Within PET-OMat-S (machine-learned potential), LiRhSi2 (#11) (remark: doubtful; without LO-TO splitting) is found to have a highest optical phonon frequency at Γ of 400 cm⁻¹.
Ca2NiPdO6 (#146) was studied in hybrid DFT (HSE06), where its computed energy band gap equals 2.74 eV.
NbPd5Si (P4/mmm) was studied in PET-OMat-S (machine-learned potential), where its bulk modulus equals 173 GPa.
Within DFT-LDA, chromium dinitride (#194) is found to have an average volume per atom of 7.5 Å^3/atom.
Ge2SnTe4 (C2/m) was studied in DFT (PBEsol), where its density of states within about 0.2 eV of the Fermi energy equals 0.375 states/eV per atom.
Ca3MoO6 (#12) was studied in DFT (r2SCAN) (remark: doubtful), where its harmonic mean of the directional hole effective masses equals 4.706 m0.
Within DFT (PBEsol), Nb3Zr2W3 (#71) (applied [100]–[001] shear of +2.4%) is found to have a density of states within about 0.2 eV of the Fermi energy of 1.071 states/eV per atom, a strain energy of 1.582 meV/atom and a stress in shear of 1.215 GPa.
Within hybrid DFT (HSE06), WMo10 (#12) is found to have a computed energy band gap of 0.00 eV.
Within SOGGA11, Ba2Mg4CoPt (#38) (ordered, space group Amm2, 44% unlike pairs) (remark: doubtful: it includes the strain energy of another functional's geometry) is found to have a formation energy of -0.25 eV/atom.
digallium pentatelluride (#12) was studied in MACE-MPA-0 (machine-learned potential) (remark: doubtful: it relaxed to a cell whose proportions differ from the given one's by over 8%), where its average volume per atom equals 32.1 Å^3/atom.
Within mTASK, WMoO6 (R3m) (-0.5% biaxial strain in the (0001) plane) is found to have a CBM effective mass of 0.84 m0.
SnPb2Si13 (#111) was studied in SG4, where its bulk modulus equals 78 GPa.
Within rVV10, C10H8Br2F2Sb2Pt (#2) (biaxial ε_∥ = +2%, (100) plane) is found to have a strain energy of 0.911 meV/atom and a mean in-plane normal stress in the tension-positive convention of 0.506 GPa.
Fr2NaLiTe2 (#115) was studied in PET-MAD-S 1.6 (machine-learned potential), where its minimum optical phonon frequency ω_min at the Γ point (imaginary modes negative) equals 31.10 cm⁻¹.
In2ZrCl6 (P-31m) was studied in DFT (r2SCAN), where its harmonic mean of the directional hole effective masses equals 0.620 m0.
Within DFT (r2SCAN), PdAu6Sn (I4/mmm) is found to have an average volume per atom of 17.7 Å^3/atom.
Within N12, MnMoAs2 (#31) (ferromagnetic alignment) is found to have a magnetic moment per atom of 0.66 μB per atom.
Within hybrid DFT (HSE06), Ni4AgSe8 (#216) (uniaxially strained by +2.4% along [111], zero transverse strain) is found to have a computed energy band gap of 0.00 eV.
V2Pd2GeSi (#26) was studied in DFT (r2SCAN), where its bulk modulus equals 130 GPa.
Within hybrid DFT (HSE06), BaYb2NiO5 (#71) ([001] axis strained uniaxially by +1.5%) is found to have a lattice parameter a of 3.709 Å, a b of 5.644 Å, a length of lattice vector c of 11.30 Å, a density ρ of 8.738 g/cm³, an average nearest-neighbor distance of 2.187 Å and a distance from nickel to the closest atom in its first coordination shell of 1.854 Å. Measurements on BaYb2NiO5 (Immm) find a = 3.745, b = 5.707, c = 11.04 Å (diffraction, on the paper's own axes).
Within DFT (PBEsol), NiPt2Ge2 (#127) (P = 5 GPa) is found to have an average volume per atom of 14.3 Å^3/atom.
Within DFT (r2SCAN), Ca2AuO2I (R-3m) is found to have a formation energy of -2.14 eV/atom.
NaSr2Pb2B3N6 (#69) was studied in LMBJ, where its CBM effective mass equals 0.48 m0.
Pu2Pd2In (#127) was studied in PET-OMat-S (machine-learned potential) (remark: not the ground state), where its elastic stiffness constant C44 equals 35.87 GPa, its isotropic Poisson ratio (VRH) equals 0.357, its longitudinal wave speed c_L in a polycrystal equals 3.027 km/s, its aggregate shear-wave velocity V_S equals 1.426 km/s and its θ_D from the mean sound velocity equals 168.5 K.
Zn7Se5Te2 (#160) was studied in MACE-MPA-0 (machine-learned potential), where its elastic stiffness constant C44 equals 19.66 GPa, its isotropic Poisson ratio (VRH) equals 0.306, its longitudinal wave speed c_L in a polycrystal equals 3.962 km/s, its aggregate shear-wave velocity V_S equals 2.095 km/s and its θ_D from the mean sound velocity equals 237.1 K.
WAl8 (#139) (biaxial ε_∥ = +1%, (001) plane) was studied in EAM (force field) (remark: doubtful: it relaxed to a cell whose proportions differ from the given one's by over 8%), where its average volume per atom equals 16.8 Å^3/atom.
AlB2-type ZrB2 (P6/mmm) (-2% uniaxial strain along [0001]) was studied in hybrid DFT (HSE06), where its density of states within about 0.2 eV of the Fermi energy equals 0.084 states/eV per atom, its strain energy equals 5.581 meV/atom and its uniaxial stress σ (positive in tension) equals -8.912 GPa.
Within DFT (PBEsol), KNa4I5 (#71) is found to have a harmonic mean of the directional hole effective masses of 0.806 m0, an isotropic shear modulus μ (Hill approximation) of 8.22 GPa, a VRH Young's modulus of 21.00 GPa, an isotropic Poisson ratio (VRH) of 0.277 and a longitudinal wave speed c_L in a polycrystal of 2.706 km/s.
Within DFT (r2SCAN), RhSn (#62) (+2.4% (100) biaxial strain, out-of-plane dimension fixed) is found to have an average nearest-neighbor distance of 2.698 Å, a distance from rhodium to the closest atom in its first coordination shell of 2.698 Å and a distance from rhodium to the furthest atom in its first coordination sphere of 2.931 Å.
Within hybrid DFT (HSE06), AgAu2Al3In (Amm2) (on the lattice of AgCu2Al3In) is found to have a density of states within about 0.4 eV of the Fermi energy of 0.313 states/eV per atom.
Within SevenNet-0 (machine-learned potential), Y2TaCo2 (#71) (biaxial ε_∥ = -3%, (001) plane) is found to have a strain energy of 17.24 meV/atom and a mean in-plane normal stress in the tension-positive convention of -4.996 GPa.
rhenium (#194) was studied in rev-vdW-DF2+SOC, where its density of states within about 0.2 eV of the Fermi energy equals 0.682 states/eV per atom.